LiCrS2 in C2/m by r²SCAN => calculated band gap 1.5 eV
ordered Sr0.5Ba0.5TiO3 in Fm-3m by PBEsol => calculated band gap 1.8 eV; vs observed: Sr0.5Ba0.5TiO3 (alloy, Pm-3m): band gap 3.46 eV (film, optical absorption edge)
MgAl2SiO6 in P-6m2 by HSE06 => calculated band gap 2.9 eV
Sr2CaMoO6 in Fm-3m, at 3 GPa by GW (G₀W₀@PBE) => calculated band gap 3.5 eV; vs observed: Sr2CaMoO6 (P21/c) at ambient pressure: optical gap 2.7 eV (at room temperature, from the onset of optical absorption)
Ca2OTe in R-3m by LDA => calculated band gap 0.5 eV
orthorhombic GeS by GW (G₀W₀@PBE) => calculated band gap 1.7 eV; vs observed: band gap 1.65 eV (orthorhombic, direct)
CrVBi2 in P-3m1, +0.8% biaxial strain in the (0001) plane by PBE => calculated band gap 0.0 eV
SnSe2, atomically thin sheet, on the lattice of SnS2 by HSEsol => calculated band gap 1.2 eV
Mg3CTe in Pm-3m, +2.4% biaxial strain in the (001) plane by HSE06@PBE => calculated band gap 1.3 eV
ordered In0.25Al0.75P0.5As0.5 in Pm, +2.4% biaxial strain in the (001) plane by GW (G₀W₀@PBE) => calculated band gap 1.8 eV
ordered Sn0.5Si2.5N4 in Pm by SCAN => calculated band gap 3.5 eV
ordered PbS0.2Te0.8 in I4/mmm, +2% biaxial strain in the (001) plane, other dimensions held by AM05 => calculated band gap 0.6 eV